DFT results

Formula  Space group  System  Theory  Result  experiment
Nb2S3Te  P3m1  -  r²SCAN  theoretical electronic band gap 0.0 eV  -
SnPtSSeTe2  P3m1  SL with (m, n) = (1, 1)  PBE+D3(BJ)  DOS within ~0.4 eV of E_F 0.394 states/eV per atom  -
In2AlGaO6  P-6m2  SL with (m, n) = (1, 1)  MACE-MPA-0+D3(BJ) (machine-learned potential)  Θ_D (elastic) 529.3 K  -
Al2SeS  -  ultrathin sheet, 2L, parallel, top-layer Se over bottom-layer S  HSE  theoretical minimum direct band gap 3.311 eV  -
TiSe  Pnma  -  GGA-PBEsol  atomic volume 17 Å³ per atom  volume = 17.56 Å³/atom (diffraction)
AlGaNP  Pc  SL with (m, n) = (2, 2)  PET-MAD-S 1.6 (machine-learned potential)  formation enthalpy -0.6 eV atom⁻¹  -
anatase HfO2  -  -  GW (G₀W₀@PBEsol)  theoretical electronic band gap 6.5 eV  HfO2 (phase not stated): band gap = 5.8 eV (approximate value)
TaTiRu2Rh2Co2  Pmmm  SL with (m, n) = (2, 2)  GGA-PBEsol  DOS within ~0.4 eV of E_F 1.032 states/eV per atom  -
Ti2Cr2CN3  Cmmm  1 + 1 superlattice  GGA-PBEsol  formation enthalpy -1.1 eV atom⁻¹  -
LaYO3  P3m1  SL with (m, n) = (1, 1)  PBE0@PBE  theoretical electronic band gap 6.7 eV  -
TaMo  Pm-3m  SL with (m, n) = (1, 1)  LDA  theoretical electronic band gap 0.0 eV  -
MgVAs2  P63/mmc  -  GGA-PBE  DOS within ~0.4 eV of E_F 0.403 states/eV per atom; spin polarisation of the electronic states near the Fermi level -13.39 %; largest local magnetic moment (spin contribution) 0.833 μ_B  -
Cd3ZnS2Se2  Pm  -  WC  formation enthalpy -0.6 eV atom⁻¹  -
PtNiSi2  Pmn21  -  GGA-PBE  cell parameter a 3.505 Å; b-axis length 5.410 Å; lattice constant c 5.857 Å; ρ_calc 9.268 g/cc; average nearest-neighbor distance 2.367 Å; mean Pt–neighbor distance (10 nearest neighbors) 2.608 Å  -
wurtzite ZnSe  -  -  r²SCAN  theoretical electronic band gap 2.0 eV  band gap = 2.79 eV (wurtzite, 300 K, direct, light polarized normal to c, photoconductivity)
InGaSSe  -  ultrathin sheet, 180°-twisted bilayer, Se-on-S stacking  r2SCAN+D3(BJ)  theoretical minimum direct band gap 1.592 eV  -